Calculated properties

G0W0 from r2SCAN gives Ge₃Si₁₃ (#1) (start: r²SCAN) a smallest direct energy gap from single-shot GW with r²SCAN orbitals and eigenvalues of 1.56 eV and a r2SCAN-based G0W0 direct–fundamental gap difference of 0.30 eV.
G0W0 from r2SCAN predicts that IrSbS (Pca21) (start: r²SCAN) has a smallest direct energy gap from single-shot GW with r²SCAN orbitals and eigenvalues of 2.20 eV and a r2SCAN-based G0W0 direct–fundamental gap difference of 0.57 eV.
G0W0 from r2SCAN predicts that Ba3Hf2O7 (I4/mmm) (start: r²SCAN) has a smallest direct energy gap from single-shot GW with r²SCAN orbitals and eigenvalues of 5.80 eV and a r2SCAN-based G0W0 direct–fundamental gap difference of 0.11 eV.
G0W0 from r2SCAN predicts that AlSe (R3m) (start: r²SCAN) has a smallest direct energy gap from single-shot GW with r²SCAN orbitals and eigenvalues of 3.95 eV and a r2SCAN-based G0W0 direct–fundamental gap difference of 0.88 eV.
G0W0 from r2SCAN gives SrCa(O2)2 (C2) (start: r²SCAN) a smallest direct energy gap from single-shot GW with r²SCAN orbitals and eigenvalues of 6.82 eV and a r2SCAN-based G0W0 direct–fundamental gap difference of 0.53 eV.
G0W0 from r2SCAN predicts that titanium trisulfide (#11) (start: r²SCAN) has a smallest direct energy gap from single-shot GW with r²SCAN orbitals and eigenvalues of 1.14 eV and a r2SCAN-based G0W0 direct–fundamental gap difference of 0.02 eV. When TiS3 (P21/m) is measured, the band gap is 1.3 eV.
G0W0 from r2SCAN predicts that strontium gallate (#14) (start: r²SCAN) has a smallest direct energy gap from single-shot GW with r²SCAN orbitals and eigenvalues of 5.89 eV and a r2SCAN-based G0W0 direct–fundamental gap difference of 0.00 eV.
G0W0 from r2SCAN predicts that BeCdP₄Si₂ (#82) (start: r²SCAN) has a smallest direct energy gap from single-shot GW with r²SCAN orbitals and eigenvalues of 2.25 eV and a r2SCAN-based G0W0 direct–fundamental gap difference of 0.00 eV.
G0W0 from r2SCAN predicts that Li₅O₅Ta (#12) (start: r²SCAN) has a smallest direct energy gap from single-shot GW with r²SCAN orbitals and eigenvalues of 6.68 eV and a r2SCAN-based G0W0 direct–fundamental gap difference of 0.24 eV.
G0W0 from r2SCAN gives distrontium germanide (#62) (start: r²SCAN) a smallest direct energy gap from single-shot GW with r²SCAN orbitals and eigenvalues of 0.88 eV and a r2SCAN-based G0W0 direct–fundamental gap difference of 0.00 eV.
G0W0 from r2SCAN gives RbLi2PTe4 (I-42m) (start: r²SCAN) a smallest direct energy gap from single-shot GW with r²SCAN orbitals and eigenvalues of 1.50 eV and a r2SCAN-based G0W0 direct–fundamental gap difference of 0.00 eV.
G0W0 from r2SCAN gives BiScTe₃ (#160) (start: r²SCAN) a smallest direct energy gap from single-shot GW with r²SCAN orbitals and eigenvalues of 1.46 eV and a r2SCAN-based G0W0 direct–fundamental gap difference of 0.00 eV.
G0W0 from r2SCAN predicts that Ga₂GeSe (#122) (start: r²SCAN) has a smallest direct energy gap from single-shot GW with r²SCAN orbitals and eigenvalues of 1.24 eV and a r2SCAN-based G0W0 direct–fundamental gap difference of 0.00 eV.
G0W0 from r2SCAN gives marcasite-type iron diphosphide (#58) (start: r²SCAN) a smallest direct energy gap from single-shot GW with r²SCAN orbitals and eigenvalues of 0.93 eV.
G0W0 from r2SCAN gives tetrafluoromethane (#15) (start: r²SCAN) a smallest direct energy gap from single-shot GW with r²SCAN orbitals and eigenvalues of 15.75 eV and a r2SCAN-based G0W0 direct–fundamental gap difference of 0.09 eV.
G0W0 from r2SCAN predicts that Ga₂GeTe₄ (#82) (start: r²SCAN) has a smallest direct energy gap from single-shot GW with r²SCAN orbitals and eigenvalues of 1.66 eV and a r2SCAN-based G0W0 direct–fundamental gap difference of 0.93 eV.
G0W0 from r2SCAN gives Ge4SeS3 (P-1) (start: r²SCAN) a smallest direct energy gap from single-shot GW with r²SCAN orbitals and eigenvalues of 1.81 eV and a r2SCAN-based G0W0 direct–fundamental gap difference of 0.00 eV.
G0W0 from r2SCAN gives Ag3PS4 (Pmn21) (start: r²SCAN) a smallest direct energy gap from single-shot GW with r²SCAN orbitals and eigenvalues of 2.44 eV and a r2SCAN-based G0W0 direct–fundamental gap difference of 0.03 eV. When it is measured, the band gap is 2.43 eV (powder, diffuse reflectance).
G0W0 from r2SCAN gives INdO₅ (#15) (start: r²SCAN) (remark: 4f levels left out) a smallest direct energy gap from single-shot GW with r²SCAN orbitals and eigenvalues of 3.95 eV and a r2SCAN-based G0W0 direct–fundamental gap difference of 0.19 eV.
G0W0 from r2SCAN gives beta-indium monoselenide (#194) (start: r²SCAN) a smallest direct energy gap from single-shot GW with r²SCAN orbitals and eigenvalues of 1.46 eV and a r2SCAN-based G0W0 direct–fundamental gap difference of 0.00 eV. As measured, it has a band gap of 1.27 eV (300 K, optical absorption).
G0W0 from r2SCAN predicts that tetragonal barium peroxide (start: r²SCAN) has a smallest direct energy gap from single-shot GW with r²SCAN orbitals and eigenvalues of 4.74 eV and a r2SCAN-based G0W0 direct–fundamental gap difference of 0.00 eV.
G0W0 from r2SCAN predicts that BaF₅Rh (#15) (start: r²SCAN) has a smallest direct energy gap from single-shot GW with r²SCAN orbitals and eigenvalues of 3.75 eV and a r2SCAN-based G0W0 direct–fundamental gap difference of 0.00 eV.